Simulation summary

According to Boltzmann equation in PET-MAD, on a structure that the potential relaxed and DFT didn't, Ca$_{4}$HgSe$_{5}$ [R3m] (temperature: 300) has a relative coherence contribution to the lattice thermal conductivity at 300 K (BTE, machine-learned potential) of 7.67 %, a fractional four-phonon scattering rate Γ$_{4}$/Γ$_{tot}$ of heat-carrying phonons at 300 K from the Boltzmann transport equation (BTE) using an ML interatomic potential of 19.0 %, a MFP below which phonons contribute 50% of κ$_{lat}$ at 300 K (ML potential, BTE) of 10.4 nm, a phonon thermal conductivity along a at 300 K from the BTE with MLIP force constants of 2.07 W m⁻¹ K⁻¹, a bb component of the lattice thermal conductivity tensor at 300 K (BTE with MLIP force constants) of 2.07 W m⁻¹ K⁻¹ and a lattice thermal conductivity along [001] at 300 K obtained by solving the BTE with MLIP force constants of 0.68 W m⁻¹ K⁻¹. According to Boltzmann equation in PET-MAD, on a structure that the potential relaxed and DFT didn't, LuO$_{4}$Y [Cm] (temperature: 300) has a relative coherence contribution to the lattice thermal conductivity at 300 K (BTE, machine-learned potential) of 1.29 %, a fractional four-phonon scattering rate Γ$_{4}$/Γ$_{tot}$ of heat-carrying phonons at 300 K from the Boltzmann transport equation (BTE) using an ML interatomic potential of 3.4 %, a MFP below which phonons contribute 50% of κ$_{lat}$ at 300 K (ML potential, BTE) of 38.1 nm, a phonon thermal conductivity along a at 300 K from the BTE with MLIP force constants of 14.37 W m⁻¹ K⁻¹, a bb component of the lattice thermal conductivity tensor at 300 K (BTE with MLIP force constants) of 13.73 W m⁻¹ K⁻¹ and a lattice thermal conductivity along [001] at 300 K obtained by solving the BTE with MLIP force constants of 9.93 W m⁻¹ K⁻¹. According to Boltzmann equation in PET-MAD, on a structure that the potential relaxed and DFT didn't, orthorhombic zinc tin nitride [Pna2$_{1}$] (temperature: 300) has a relative coherence contribution to the lattice thermal conductivity at 300 K (BTE, machine-learned potential) of 0.54 %, a fractional four-phonon scattering rate Γ$_{4}$/Γ$_{tot}$ of heat-carrying phonons at 300 K from the Boltzmann transport equation (BTE) using an ML interatomic potential of 5.7 %, a MFP below which phonons contribute 50% of κ$_{lat}$ at 300 K (ML potential, BTE) of 258.6 nm, a phonon thermal conductivity along a at 300 K from the BTE with MLIP force constants of 48.67 W m⁻¹ K⁻¹, a bb component of the lattice thermal conductivity tensor at 300 K (BTE with MLIP force constants) of 44.05 W m⁻¹ K⁻¹ and a lattice thermal conductivity along [001] at 300 K obtained by solving the BTE with MLIP force constants of 51.43 W m⁻¹ K⁻¹. At the Boltzmann equation in PET-MAD, on a structure that the potential relaxed and DFT didn't level, AgAsGa$_{2}$Se$_{2}$ [I-4m2] (temperature: 300) shows a relative coherence contribution to the lattice thermal conductivity at 300 K (BTE, machine-learned potential) of 4.55 %, a fractional four-phonon scattering rate Γ$_{4}$/Γ$_{tot}$ of heat-carrying phonons at 300 K from the Boltzmann transport equation (BTE) using an ML interatomic potential of 24.1 %, a MFP below which phonons contribute 50% of κ$_{lat}$ at 300 K (ML potential, BTE) of 13.7 nm, a phonon thermal conductivity along a at 300 K from the BTE with MLIP force constants of 2.60 W m⁻¹ K⁻¹, a bb component of the lattice thermal conductivity tensor at 300 K (BTE with MLIP force constants) of 2.60 W m⁻¹ K⁻¹ and a lattice thermal conductivity along [001] at 300 K obtained by solving the BTE with MLIP force constants of 1.16 W m⁻¹ K⁻¹. At the Boltzmann equation in PET-MAD, on a structure that the potential relaxed and DFT didn't level, In$_{6}$Se$_{7}$ [P2$_{1}$/m] (temperature: 300) shows a relative coherence contribution to the lattice thermal conductivity at 300 K (BTE, machine-learned potential) of 39.00 %, a fractional four-phonon scattering rate Γ$_{4}$/Γ$_{tot}$ of heat-carrying phonons at 300 K from the Boltzmann transport equation (BTE) using an ML interatomic potential of 14.0 %, a MFP below which phonons contribute 50% of κ$_{lat}$ at 300 K (ML potential, BTE) of 6.3 nm, a phonon thermal conductivity along a at 300 K from the BTE with MLIP force constants of 0.47 W m⁻¹ K⁻¹, a bb component of the lattice thermal conductivity tensor at 300 K (BTE with MLIP force constants) of 0.89 W m⁻¹ K⁻¹ and a lattice thermal conductivity along [001] at 300 K obtained by solving the BTE with MLIP force constants of 0.40 W m⁻¹ K⁻¹. According to Boltzmann equation in PET-MAD, on a structure that the potential relaxed and DFT didn't, BeSe$_{4}$Zn$_{3}$ [I-42m] (temperature: 300) has a relative coherence contribution to the lattice thermal conductivity at 300 K (BTE, machine-learned potential) of 0.60 %, a fractional four-phonon scattering rate Γ$_{4}$/Γ$_{tot}$ of heat-carrying phonons at 300 K from the Boltzmann transport equation (BTE) using an ML interatomic potential of 12.3 %, a MFP below which phonons contribute 50% of κ$_{lat}$ at 300 K (ML potential, BTE) of 172.3 nm, a phonon thermal conductivity along a at 300 K from the BTE with MLIP force constants of 17.06 W m⁻¹ K⁻¹, a bb component of the lattice thermal conductivity tensor at 300 K (BTE with MLIP force constants) of 17.06 W m⁻¹ K⁻¹ and a lattice thermal conductivity along [001] at 300 K obtained by solving the BTE with MLIP force constants of 15.51 W m⁻¹ K⁻¹. According to Boltzmann equation in PET-MAD, on a structure that the potential relaxed and DFT didn't, As$_{4}$BeHgSi$_{2}$ [I-4] (temperature: 300) has a relative coherence contribution to the lattice thermal conductivity at 300 K (BTE, machine-learned potential) of 0.44 %, a fractional four-phonon scattering rate Γ$_{4}$/Γ$_{tot}$ of heat-carrying phonons at 300 K from the Boltzmann transport equation (BTE) using an ML interatomic potential of 11.3 %, a MFP below which phonons contribute 50% of κ$_{lat}$ at 300 K (ML potential, BTE) of 209.9 nm, a phonon thermal conductivity along a at 300 K from the BTE with MLIP force constants of 12.05 W m⁻¹ K⁻¹, a bb component of the lattice thermal conductivity tensor at 300 K (BTE with MLIP force constants) of 12.05 W m⁻¹ K⁻¹ and a lattice thermal conductivity along [001] at 300 K obtained by solving the BTE with MLIP force constants of 10.14 W m⁻¹ K⁻¹. At the Boltzmann equation in PET-MAD, on a structure that the potential relaxed and DFT didn't level, Al$_{2}$MgTe$_{4}$ [I-4] (temperature: 300) shows a relative coherence contribution to the lattice thermal conductivity at 300 K (BTE, machine-learned potential) of 1.00 %, a fractional four-phonon scattering rate Γ$_{4}$/Γ$_{tot}$ of heat-carrying phonons at 300 K from the Boltzmann transport equation (BTE) using an ML interatomic potential of 9.0 %, a MFP below which phonons contribute 50% of κ$_{lat}$ at 300 K (ML potential, BTE) of 85.0 nm, a phonon thermal conductivity along a at 300 K from the BTE with MLIP force constants of 4.96 W m⁻¹ K⁻¹, a bb component of the lattice thermal conductivity tensor at 300 K (BTE with MLIP force constants) of 4.96 W m⁻¹ K⁻¹ and a lattice thermal conductivity along [001] at 300 K obtained by solving the BTE with MLIP force constants of 6.59 W m⁻¹ K⁻¹. According to Boltzmann equation in PET-MAD, on a structure that the potential relaxed and DFT didn't, LaO$_{8}$V$_{2}$Y [I-4m2] (temperature: 300) has a relative coherence contribution to the lattice thermal conductivity at 300 K (BTE, machine-learned potential) of 8.13 %, a fractional four-phonon scattering rate Γ$_{4}$/Γ$_{tot}$ of heat-carrying phonons at 300 K from the Boltzmann transport equation (BTE) using an ML interatomic potential of 13.1 %, a MFP below which phonons contribute 50% of κ$_{lat}$ at 300 K (ML potential, BTE) of 22.9 nm, a phonon thermal conductivity along a at 300 K from the BTE with MLIP force constants of 4.16 W m⁻¹ K⁻¹, a bb component of the lattice thermal conductivity tensor at 300 K (BTE with MLIP force constants) of 4.16 W m⁻¹ K⁻¹ and a lattice thermal conductivity along [001] at 300 K obtained by solving the BTE with MLIP force constants of 6.30 W m⁻¹ K⁻¹. At the Boltzmann equation in PET-MAD, on a structure that the potential relaxed and DFT didn't level, calcite-type AlBO3 [R-3c] (temperature: 300) shows a relative coherence contribution to the lattice thermal conductivity at 300 K (BTE, machine-learned potential) of 1.26 %, a fractional four-phonon scattering rate Γ$_{4}$/Γ$_{tot}$ of heat-carrying phonons at 300 K from the Boltzmann transport equation (BTE) using an ML interatomic potential of 3.5 %, a MFP below which phonons contribute 50% of κ$_{lat}$ at 300 K (ML potential, BTE) of 36.4 nm, a phonon thermal conductivity along a at 300 K from the BTE with MLIP force constants of 41.03 W m⁻¹ K⁻¹, a bb component of the lattice thermal conductivity tensor at 300 K (BTE with MLIP force constants) of 41.03 W m⁻¹ K⁻¹ and a lattice thermal conductivity along [001] at 300 K obtained by solving the BTE with MLIP force constants of 39.70 W m⁻¹ K⁻¹. According to Boltzmann equation in PET-MAD, on a structure that the potential relaxed and DFT didn't, GeS$_{4}$Sr$_{2}$ [P2$_{1}$] (temperature: 300) has a relative coherence contribution to the lattice thermal conductivity at 300 K (BTE, machine-learned potential) of 19.36 %, a fractional four-phonon scattering rate Γ$_{4}$/Γ$_{tot}$ of heat-carrying phonons at 300 K from the Boltzmann transport equation (BTE) using an ML interatomic potential of 7.8 %, a MFP below which phonons contribute 50% of κ$_{lat}$ at 300 K (ML potential, BTE) of 17.0 nm, a phonon thermal conductivity along a at 300 K from the BTE with MLIP force constants of 1.00 W m⁻¹ K⁻¹, a bb component of the lattice thermal conductivity tensor at 300 K (BTE with MLIP force constants) of 0.79 W m⁻¹ K⁻¹ and a lattice thermal conductivity along [001] at 300 K obtained by solving the BTE with MLIP force constants of 1.08 W m⁻¹ K⁻¹. According to Boltzmann equation in PET-MAD, on a structure that the potential relaxed and DFT didn't, cadmium telluride [F-43m] (temperature: 300) has a relative coherence contribution to the lattice thermal conductivity at 300 K (BTE, machine-learned potential) of 2.17 %, a fractional four-phonon scattering rate Γ$_{4}$/Γ$_{tot}$ of heat-carrying phonons at 300 K from the Boltzmann transport equation (BTE) using an ML interatomic potential of 38.6 %, a MFP below which phonons contribute 50% of κ$_{lat}$ at 300 K (ML potential, BTE) of 170.7 nm, a phonon thermal conductivity along a at 300 K from the BTE with MLIP force constants of 5.41 W m⁻¹ K⁻¹, a bb component of the lattice thermal conductivity tensor at 300 K (BTE with MLIP force constants) of 5.41 W m⁻¹ K⁻¹ and a lattice thermal conductivity along [001] at 300 K obtained by solving the BTE with MLIP force constants of 5.41 W m⁻¹ K⁻¹. In the lab, CdTe (F-43m) shows a thermal conductivity of 6.3 W/(m K) (cubic, 300 K) and a thermal conductivity of 0.06 W/(cm K) (300 K). At the Boltzmann equation in PET-OMat, on a structure that the potential relaxed and DFT didn't level, CoMgO$_{4}$Si [Pnma] (temperature: 300) shows a relative coherence contribution to the lattice thermal conductivity at 300 K (BTE, machine-learned potential) of 8.33 %, a fractional four-phonon scattering rate Γ$_{4}$/Γ$_{tot}$ of heat-carrying phonons at 300 K from the Boltzmann transport equation (BTE) using an ML interatomic potential of 7.0 %, a MFP below which phonons contribute 50% of κ$_{lat}$ at 300 K (ML potential, BTE) of 19.4 nm, a phonon thermal conductivity along a at 300 K from the BTE with MLIP force constants of 3.47 W m⁻¹ K⁻¹, a bb component of the lattice thermal conductivity tensor at 300 K (BTE with MLIP force constants) of 6.23 W m⁻¹ K⁻¹ and a lattice thermal conductivity along [001] at 300 K obtained by solving the BTE with MLIP force constants of 6.65 W m⁻¹ K⁻¹. According to Boltzmann equation in PET-MAD, on a structure that the potential relaxed and DFT didn't, orthorhombic O$_{5}$TiY$_{2}$ (temperature: 300) has a relative coherence contribution to the lattice thermal conductivity at 300 K (BTE, machine-learned potential) of 8.04 %, a fractional four-phonon scattering rate Γ$_{4}$/Γ$_{tot}$ of heat-carrying phonons at 300 K from the Boltzmann transport equation (BTE) using an ML interatomic potential of 3.5 %, a MFP below which phonons contribute 50% of κ$_{lat}$ at 300 K (ML potential, BTE) of 41.5 nm, a phonon thermal conductivity along a at 300 K from the BTE with MLIP force constants of 4.18 W m⁻¹ K⁻¹, a bb component of the lattice thermal conductivity tensor at 300 K (BTE with MLIP force constants) of 9.87 W m⁻¹ K⁻¹ and a lattice thermal conductivity along [001] at 300 K obtained by solving the BTE with MLIP force constants of 6.15 W m⁻¹ K⁻¹. According to Boltzmann equation in PET-MAD, on a structure that the potential relaxed and DFT didn't, AgZnGaS3 [Cm] (temperature: 300) has a relative coherence contribution to the lattice thermal conductivity at 300 K (BTE, machine-learned potential) of 4.00 %, a fractional four-phonon scattering rate Γ$_{4}$/Γ$_{tot}$ of heat-carrying phonons at 300 K from the Boltzmann transport equation (BTE) using an ML interatomic potential of 22.0 %, a MFP below which phonons contribute 50% of κ$_{lat}$ at 300 K (ML potential, BTE) of 30.9 nm, a phonon thermal conductivity along a at 300 K from the BTE with MLIP force constants of 2.17 W m⁻¹ K⁻¹, a bb component of the lattice thermal conductivity tensor at 300 K (BTE with MLIP force constants) of 2.63 W m⁻¹ K⁻¹ and a lattice thermal conductivity along [001] at 300 K obtained by solving the BTE with MLIP force constants of 2.26 W m⁻¹ K⁻¹. At the Boltzmann equation in PET-MAD, on a structure that the potential relaxed and DFT didn't level, zinc telluride [F-43m] (temperature: 300, grain: 20) shows a relative coherence contribution to the lattice thermal conductivity at 300 K (BTE, machine-learned potential) of 0.98 %, a fractional four-phonon scattering rate Γ$_{4}$/Γ$_{tot}$ of heat-carrying phonons at 300 K from the Boltzmann transport equation (BTE) using an ML interatomic potential of 23.4 %, a MFP below which phonons contribute 50% of κ$_{lat}$ at 300 K (ML potential, BTE) of 741.7 nm, a phonon thermal conductivity along a at 300 K from the BTE with MLIP force constants of 28.19 W m⁻¹ K⁻¹, a bb component of the lattice thermal conductivity tensor at 300 K (BTE with MLIP force constants) of 28.19 W m⁻¹ K⁻¹ and a lattice thermal conductivity along [001] at 300 K obtained by solving the BTE with MLIP force constants of 28.19 W m⁻¹ K⁻¹. Experiment gives ZnTe (F-43m) a thermal conductivity of 0.18 W/(cm K) (cubic, 300 K) and a thermal conductivity of 18 W/(m K) (300 K). According to Boltzmann equation in PET-MAD, on a structure that the potential relaxed and DFT didn't, Zn3Al2P2S3 [C2] (temperature: 300, grain: 20) has a relative coherence contribution to the lattice thermal conductivity at 300 K (BTE, machine-learned potential) of 0.88 %, a fractional four-phonon scattering rate Γ$_{4}$/Γ$_{tot}$ of heat-carrying phonons at 300 K from the Boltzmann transport equation (BTE) using an ML interatomic potential of 5.8 %, a MFP below which phonons contribute 50% of κ$_{lat}$ at 300 K (ML potential, BTE) of 226.8 nm, a phonon thermal conductivity along a at 300 K from the BTE with MLIP force constants of 14.58 W m⁻¹ K⁻¹, a bb component of the lattice thermal conductivity tensor at 300 K (BTE with MLIP force constants) of 12.28 W m⁻¹ K⁻¹ and a lattice thermal conductivity along [001] at 300 K obtained by solving the BTE with MLIP force constants of 13.64 W m⁻¹ K⁻¹. According to Boltzmann equation in PET-MAD, on a structure that the potential relaxed and DFT didn't, potassium zinc fluoride [Pm-3m] (temperature: 300) has a relative coherence contribution to the lattice thermal conductivity at 300 K (BTE, machine-learned potential) of 14.00 %, a fractional four-phonon scattering rate Γ$_{4}$/Γ$_{tot}$ of heat-carrying phonons at 300 K from the Boltzmann transport equation (BTE) using an ML interatomic potential of 24.0 %, a MFP below which phonons contribute 50% of κ$_{lat}$ at 300 K (ML potential, BTE) of 3.3 nm, a phonon thermal conductivity along a at 300 K from the BTE with MLIP force constants of 3.46 W m⁻¹ K⁻¹, a bb component of the lattice thermal conductivity tensor at 300 K (BTE with MLIP force constants) of 3.46 W m⁻¹ K⁻¹ and a lattice thermal conductivity along [001] at 300 K obtained by solving the BTE with MLIP force constants of 3.46 W m⁻¹ K⁻¹. Measurements on KZnF3 (Pm-3m) find a thermal conductivity of 5.5 W/(m K) (295 K). At the Boltzmann equation in PET-MAD, on a structure that the potential relaxed and DFT didn't level, AsIn$_{3}$Te$_{3}$ [Cm] (temperature: 300) shows a relative coherence contribution to the lattice thermal conductivity at 300 K (BTE, machine-learned potential) of 1.49 %, a fractional four-phonon scattering rate Γ$_{4}$/Γ$_{tot}$ of heat-carrying phonons at 300 K from the Boltzmann transport equation (BTE) using an ML interatomic potential of 15.9 %, a MFP below which phonons contribute 50% of κ$_{lat}$ at 300 K (ML potential, BTE) of 32.3 nm, a phonon thermal conductivity along a at 300 K from the BTE with MLIP force constants of 2.37 W m⁻¹ K⁻¹, a bb component of the lattice thermal conductivity tensor at 300 K (BTE with MLIP force constants) of 3.54 W m⁻¹ K⁻¹ and a lattice thermal conductivity along [001] at 300 K obtained by solving the BTE with MLIP force constants of 2.20 W m⁻¹ K⁻¹. At the Boltzmann equation in PET-MAD, on a structure that the potential relaxed and DFT didn't level, CdLi$_{2}$Se$_{4}$Sn [Pmn2$_{1}$] (temperature: 300) shows a relative coherence contribution to the lattice thermal conductivity at 300 K (BTE, machine-learned potential) of 2.00 %, a fractional four-phonon scattering rate Γ$_{4}$/Γ$_{tot}$ of heat-carrying phonons at 300 K from the Boltzmann transport equation (BTE) using an ML interatomic potential of 14.0 %, a MFP below which phonons contribute 50% of κ$_{lat}$ at 300 K (ML potential, BTE) of 77.4 nm, a phonon thermal conductivity along a at 300 K from the BTE with MLIP force constants of 4.48 W m⁻¹ K⁻¹, a bb component of the lattice thermal conductivity tensor at 300 K (BTE with MLIP force constants) of 2.90 W m⁻¹ K⁻¹ and a lattice thermal conductivity along [001] at 300 K obtained by solving the BTE with MLIP force constants of 3.75 W m⁻¹ K⁻¹. At the Boltzmann equation in PET-MAD, on a structure that the potential relaxed and DFT didn't level, BaSb$_{2}$Zn$_{2}$ [Pnma] (temperature: 300) shows a relative coherence contribution to the lattice thermal conductivity at 300 K (BTE, machine-learned potential) of 14.27 %, a fractional four-phonon scattering rate Γ$_{4}$/Γ$_{tot}$ of heat-carrying phonons at 300 K from the Boltzmann transport equation (BTE) using an ML interatomic potential of 11.0 %, a MFP below which phonons contribute 50% of κ$_{lat}$ at 300 K (ML potential, BTE) of 10.9 nm, a phonon thermal conductivity along a at 300 K from the BTE with MLIP force constants of 0.85 W m⁻¹ K⁻¹, a bb component of the lattice thermal conductivity tensor at 300 K (BTE with MLIP force constants) of 1.59 W m⁻¹ K⁻¹ and a lattice thermal conductivity along [001] at 300 K obtained by solving the BTE with MLIP force constants of 0.89 W m⁻¹ K⁻¹. When it is measured, the thermal conductivity is 1.6 W/(m K) (polycrystal, p-type) and the thermal conductivity is 1.6 W/(m K) (295 K, less the electrons' part, room-temperature lattice thermal conductivity). According to Boltzmann equation in PET-OMat, on a structure that the potential relaxed and DFT didn't, O$_{11}$Ti$_{6}$ [P-1] (temperature: 300) has a relative coherence contribution to the lattice thermal conductivity at 300 K (BTE, machine-learned potential) of 34.09 %, a fractional four-phonon scattering rate Γ$_{4}$/Γ$_{tot}$ of heat-carrying phonons at 300 K from the Boltzmann transport equation (BTE) using an ML interatomic potential of 9.5 %, a MFP below which phonons contribute 50% of κ$_{lat}$ at 300 K (ML potential, BTE) of 15.5 nm, a phonon thermal conductivity along a at 300 K from the BTE with MLIP force constants of 2.73 W m⁻¹ K⁻¹, a bb component of the lattice thermal conductivity tensor at 300 K (BTE with MLIP force constants) of 3.11 W m⁻¹ K⁻¹ and a lattice thermal conductivity along [001] at 300 K obtained by solving the BTE with MLIP force constants of 2.37 W m⁻¹ K⁻¹. At the Boltzmann equation in PET-MAD, on a structure that the potential relaxed and DFT didn't level, LuNbO4 [C2/c] (temperature: 300) shows a relative coherence contribution to the lattice thermal conductivity at 300 K (BTE, machine-learned potential) of 7.88 %, a fractional four-phonon scattering rate Γ$_{4}$/Γ$_{tot}$ of heat-carrying phonons at 300 K from the Boltzmann transport equation (BTE) using an ML interatomic potential of 4.7 %, a MFP below which phonons contribute 50% of κ$_{lat}$ at 300 K (ML potential, BTE) of 20.6 nm, a phonon thermal conductivity along a at 300 K from the BTE with MLIP force constants of 5.55 W m⁻¹ K⁻¹, a bb component of the lattice thermal conductivity tensor at 300 K (BTE with MLIP force constants) of 3.70 W m⁻¹ K⁻¹ and a lattice thermal conductivity along [001] at 300 K obtained by solving the BTE with MLIP force constants of 5.39 W m⁻¹ K⁻¹. At the Boltzmann equation in PET-MAD, on a structure that the potential relaxed and DFT didn't level, CdGa4As4Se [R3m] (temperature: 300) shows a relative coherence contribution to the lattice thermal conductivity at 300 K (BTE, machine-learned potential) of 1.23 %, a fractional four-phonon scattering rate Γ$_{4}$/Γ$_{tot}$ of heat-carrying phonons at 300 K from the Boltzmann transport equation (BTE) using an ML interatomic potential of 14.2 %, a MFP below which phonons contribute 50% of κ$_{lat}$ at 300 K (ML potential, BTE) of 60.9 nm, a phonon thermal conductivity along a at 300 K from the BTE with MLIP force constants of 13.94 W m⁻¹ K⁻¹, a bb component of the lattice thermal conductivity tensor at 300 K (BTE with MLIP force constants) of 13.94 W m⁻¹ K⁻¹ and a lattice thermal conductivity along [001] at 300 K obtained by solving the BTE with MLIP force constants of 5.77 W m⁻¹ K⁻¹. At the Boltzmann equation in PET-MAD, on a structure that the potential relaxed and DFT didn't level, AgAlMg$_{2}$Po$_{4}$ [I-42m] (temperature: 300) shows a relative coherence contribution to the lattice thermal conductivity at 300 K (BTE, machine-learned potential) of 2.00 %, a fractional four-phonon scattering rate Γ$_{4}$/Γ$_{tot}$ of heat-carrying phonons at 300 K from the Boltzmann transport equation (BTE) using an ML interatomic potential of 21.0 %, a MFP below which phonons contribute 50% of κ$_{lat}$ at 300 K (ML potential, BTE) of 93.7 nm, a phonon thermal conductivity along a at 300 K from the BTE with MLIP force constants of 2.70 W m⁻¹ K⁻¹, a bb component of the lattice thermal conductivity tensor at 300 K (BTE with MLIP force constants) of 2.70 W m⁻¹ K⁻¹ and a lattice thermal conductivity along [001] at 300 K obtained by solving the BTE with MLIP force constants of 2.93 W m⁻¹ K⁻¹. According to Boltzmann equation in PET-MAD, on a structure that the potential relaxed and DFT didn't, ZnS [F-43m] (temperature: 300) has a relative coherence contribution to the lattice thermal conductivity at 300 K (BTE, machine-learned potential) of 1.15 %, a fractional four-phonon scattering rate Γ$_{4}$/Γ$_{tot}$ of heat-carrying phonons at 300 K from the Boltzmann transport equation (BTE) using an ML interatomic potential of 22.9 %, a MFP below which phonons contribute 50% of κ$_{lat}$ at 300 K (ML potential, BTE) of 441.6 nm, a phonon thermal conductivity along a at 300 K from the BTE with MLIP force constants of 44.97 W m⁻¹ K⁻¹, a bb component of the lattice thermal conductivity tensor at 300 K (BTE with MLIP force constants) of 44.97 W m⁻¹ K⁻¹ and a lattice thermal conductivity along [001] at 300 K obtained by solving the BTE with MLIP force constants of 44.97 W m⁻¹ K⁻¹. When it is measured, the thermal conductivity is 27 W/(m K) (300 K) and the thermal conductivity is 26.4 W/(m K) (zincblende, 273 K). According to Boltzmann equation in PET-MAD, on a structure that the potential relaxed and DFT didn't, B20 GeRu [P2$_{1}$3] (temperature: 300) has a relative coherence contribution to the lattice thermal conductivity at 300 K (BTE, machine-learned potential) of 2.90 %, a fractional four-phonon scattering rate Γ$_{4}$/Γ$_{tot}$ of heat-carrying phonons at 300 K from the Boltzmann transport equation (BTE) using an ML interatomic potential of 7.0 %, a MFP below which phonons contribute 50% of κ$_{lat}$ at 300 K (ML potential, BTE) of 25.2 nm, a phonon thermal conductivity along a at 300 K from the BTE with MLIP force constants of 6.51 W m⁻¹ K⁻¹, a bb component of the lattice thermal conductivity tensor at 300 K (BTE with MLIP force constants) of 6.51 W m⁻¹ K⁻¹ and a lattice thermal conductivity along [001] at 300 K obtained by solving the BTE with MLIP force constants of 6.51 W m⁻¹ K⁻¹. At the Boltzmann equation in PET-MAD, on a structure that the potential relaxed and DFT didn't level, AgAl$_{2}$AsSe$_{2}$ [I-4m2] (temperature: 300) shows a relative coherence contribution to the lattice thermal conductivity at 300 K (BTE, machine-learned potential) of 3.96 %, a fractional four-phonon scattering rate Γ$_{4}$/Γ$_{tot}$ of heat-carrying phonons at 300 K from the Boltzmann transport equation (BTE) using an ML interatomic potential of 23.2 %, a MFP below which phonons contribute 50% of κ$_{lat}$ at 300 K (ML potential, BTE) of 17.5 nm, a phonon thermal conductivity along a at 300 K from the BTE with MLIP force constants of 3.38 W m⁻¹ K⁻¹, a bb component of the lattice thermal conductivity tensor at 300 K (BTE with MLIP force constants) of 3.38 W m⁻¹ K⁻¹ and a lattice thermal conductivity along [001] at 300 K obtained by solving the BTE with MLIP force constants of 1.40 W m⁻¹ K⁻¹. According to Boltzmann equation in PET-OMat, on a structure that the potential relaxed and DFT didn't, tin dioxide [Pbcn] (temperature: 300) has a relative coherence contribution to the lattice thermal conductivity at 300 K (BTE, machine-learned potential) of 1.28 %, a fractional four-phonon scattering rate Γ$_{4}$/Γ$_{tot}$ of heat-carrying phonons at 300 K from the Boltzmann transport equation (BTE) using an ML interatomic potential of 3.1 %, a MFP below which phonons contribute 50% of κ$_{lat}$ at 300 K (ML potential, BTE) of 81.3 nm, a phonon thermal conductivity along a at 300 K from the BTE with MLIP force constants of 21.62 W m⁻¹ K⁻¹, a bb component of the lattice thermal conductivity tensor at 300 K (BTE with MLIP force constants) of 19.14 W m⁻¹ K⁻¹ and a lattice thermal conductivity along [001] at 300 K obtained by solving the BTE with MLIP force constants of 24.08 W m⁻¹ K⁻¹. Measurements on SnO2 (P42/mnm) find a thermal conductivity of 98 W/(m K) (along c, 300 K). Measurements on SnO2 (rutile, P42/mnm) find a thermal conductivity of 55 W/(m K) (in the basal plane). According to Boltzmann equation in PET-MAD, on a structure that the potential relaxed and DFT didn't, CuInTe2 [I-42d] (temperature: 300) has a relative coherence contribution to the lattice thermal conductivity at 300 K (BTE, machine-learned potential) of 1.62 %, a fractional four-phonon scattering rate Γ$_{4}$/Γ$_{tot}$ of heat-carrying phonons at 300 K from the Boltzmann transport equation (BTE) using an ML interatomic potential of 18.9 %, a MFP below which phonons contribute 50% of κ$_{lat}$ at 300 K (ML potential, BTE) of 140.8 nm, a phonon thermal conductivity along a at 300 K from the BTE with MLIP force constants of 8.68 W m⁻¹ K⁻¹, a bb component of the lattice thermal conductivity tensor at 300 K (BTE with MLIP force constants) of 8.68 W m⁻¹ K⁻¹ and a lattice thermal conductivity along [001] at 300 K obtained by solving the BTE with MLIP force constants of 8.32 W m⁻¹ K⁻¹. In experiments on CuInTe2 (I-42d), the thermal conductivity is 5.64 W/(m K) (polycrystal, 295 K, less the electrons' part, laser flash) and the thermal conductivity is 4.9 W/(m K) (chalcopyrite, 300 K). At the Boltzmann equation in PET-MAD, on a structure that the potential relaxed and DFT didn't level, strontium peroxide [C2/c] (temperature: 300) shows a relative coherence contribution to the lattice thermal conductivity at 300 K (BTE, machine-learned potential) of 3.24 %, a fractional four-phonon scattering rate Γ$_{4}$/Γ$_{tot}$ of heat-carrying phonons at 300 K from the Boltzmann transport equation (BTE) using an ML interatomic potential of 15.8 %, a MFP below which phonons contribute 50% of κ$_{lat}$ at 300 K (ML potential, BTE) of 16.4 nm, a phonon thermal conductivity along a at 300 K from the BTE with MLIP force constants of 6.30 W m⁻¹ K⁻¹, a bb component of the lattice thermal conductivity tensor at 300 K (BTE with MLIP force constants) of 7.01 W m⁻¹ K⁻¹ and a lattice thermal conductivity along [001] at 300 K obtained by solving the BTE with MLIP force constants of 6.62 W m⁻¹ K⁻¹. According to Boltzmann equation in PET-MAD, on a structure that the potential relaxed and DFT didn't, SrCdZn2O4 [I-42m] (temperature: 300) has a relative coherence contribution to the lattice thermal conductivity at 300 K (BTE, machine-learned potential) of 5.00 %, a fractional four-phonon scattering rate Γ$_{4}$/Γ$_{tot}$ of heat-carrying phonons at 300 K from the Boltzmann transport equation (BTE) using an ML interatomic potential of 30.0 %, a MFP below which phonons contribute 50% of κ$_{lat}$ at 300 K (ML potential, BTE) of 21.4 nm, a phonon thermal conductivity along a at 300 K from the BTE with MLIP force constants of 6.95 W m⁻¹ K⁻¹, a bb component of the lattice thermal conductivity tensor at 300 K (BTE with MLIP force constants) of 6.95 W m⁻¹ K⁻¹ and a lattice thermal conductivity along [001] at 300 K obtained by solving the BTE with MLIP force constants of 4.15 W m⁻¹ K⁻¹.